Simulation summary

We ran GGA-PBEsol on Be$_4$SiC$_3$N$_8$ [C2] and found that its polycrystalline shear wave velocity is 3.653 km/s and its elastic Debye temperature θ$_D$ is 572.7 K.
We ran GGA-PBEsol on BaPb2Br5Cl [Cm] (remark: without LO-TO splitting) and found that its highest phonon wavenumber at q = 0 (without LO–TO splitting) is 163 cm-1.
When RhPtCu$_4$ [P4/mmm] is calculated with r²SCAN, the bulk resistivity at room temperature is 8 μΩ-cm.
We ran WC on Co$_2$NiCdN [P4/mmm] (keeping the Co$_2$NiZnN lattice) and found that its DOS near E$_F$ (about ±0.2 eV) is 0.957 states/eV per atom, its spin polarization P close to the Fermi level is -26.67 % and its highest spin moment of any atom is 0.761 μ_B.
When NbOClBr$_2$ [C2] (-2.4% uniaxial deformation along [100]) is calculated with HSE06+D3(BJ) (remark: without LO-TO splitting), the highest phonon wavenumber at q = 0 (without LO–TO splitting) is 703 cm-1.
We ran r²SCAN on ScInN2 [P3m1] (-3% uniaxial strain along [1-100]) and found that its cell parameter a is 3.484 Å, its cell length c is 5.552 Å, its ρ is 5.234 g/cm^3, its nearest-neighbor distance averaged over all atoms is 2.113 Å, its minimum first-shell distance around In is 2.149 Å and its longest In–neighbour distance in the first coordination sphere is 2.181 Å.
We ran HSE03 on TiAg$_2$Au [Fmmm] and found that its DOS near E$_F$ (about ±0.4 eV) is 0.424 states/eV per atom, its spin polarization P close to the Fermi level is 20.69 % and its highest spin moment of any atom is 1.414 μ_B.
When Hf$_3$ZrGe$_4$Sb$_4$ [I4mm] (at 1 GPa) is calculated with r2SCAN+SOC, the volume is 21 Å3/atom.
We ran r2SCANh on Cd3Zn3SeTe5 [P3m1] (+2% uniaxial strain along [0001]) and found that its calculated VBM–CBM gap is 1.2 eV.
When LiSrAs [P6$_3$/mmc] is calculated with DD-RSH-CAM, the calculated direct gap E$_g$,dir is 1.961 eV and the median optical transition energy is 4.293 eV.
When K$_2$TeBr$_4$I$_2$ [C2/m] is calculated with r²SCAN, the cell parameter a is 13.57 Å, the cell length b is 7.708 Å, the cell length c is 7.945 Å, the ρ is 3.779 g/cm^3, the nearest-neighbor distance averaged over all atoms is 2.932 Å and the angle between the a and c axes of the conventional cell is 124.5 °.
We ran GGA-PBEsol on BaHSI [P6$_3$mc] (remark: without LO-TO splitting) and found that its highest phonon wavenumber at q = 0 (without LO–TO splitting) is 2591 cm-1.
When CdPb$_2$S$_3$ [Immm] ((001) biaxial strain, ε = +1.6%) is calculated with r²SCAN, the longest S–neighbour distance in the first coordination sphere is 3.056 Å and the strain along the (001) plane normal is -1.222 %.
When cadmium selenide [P3$_2$21] is calculated with vdW-DF3-opt1, the volume is 24 Å3/atom. As measured, CdSe (P63mc) has a volume of 28.05 Å³/atom (diffraction).
We ran GGA-PBEsol on GaAlN2 [P4/mmm] (+1.5% uniaxial strain along [100]) and found that its static relative permittivity is 33.
When MoNiSi$_2$ [P4/nmm] is calculated with r2SCAN+rVV10, the calculated VBM–CBM gap is 0.0 eV.
When NbTe$_2$Br$_2$ [P$\bar{1}$] ((001) biaxial strain, ε = +3%) is calculated with r2SCAN+D3(BJ) (remark: without LO-TO splitting), the highest phonon wavenumber at q = 0 (without LO–TO splitting) is 262 cm-1.
We ran GGA-PBEsol on SrLiZn [P4/nmm] (remark: without LO-TO splitting) and found that its highest phonon wavenumber at q = 0 (without LO–TO splitting) is 293 cm-1.
We ran GGA-PBEsol on GaAsS₄ [#82] (remark: without LO-TO splitting) and found that its highest phonon wavenumber at q = 0 (without LO–TO splitting) is 400 cm-1.
We ran r²SCAN on H$_2$Sn$_2$SOI$_2$ [Cm] and found that its electron effective mass m* is 0.43 m₀.
We ran SCAN on VRu$_2$Zn [Fm$\bar{3}$m] (at 10 GPa) and found that its volume is 13 Å3/atom.
We ran PBEsol+SOC on Ru$_3$RhAu$_4$ [C222] and found that its DOS near E$_F$ (about ±0.4 eV) is 1.185 states/eV per atom and its enthalpy of mixing ΔH$_{mix}$ from the I41/amd end members RhAu and RuAu is 6.384 meV atom⁻¹.
We ran MGGAC on MgVO$_2$ [C2/m] (+2% uniaxial deformation along [100]) and found that its highest spin moment of any atom is 2.553 μ_B.
When MgCdSi$_2$P$_4$ [I$\bar{4}$] is calculated with r²SCAN, the cell parameter a is 5.697 Å, the cell length c is 10.35 Å, the ρ is 3.132 g/cm^3 and the nearest-neighbor distance averaged over all atoms is 2.327 Å.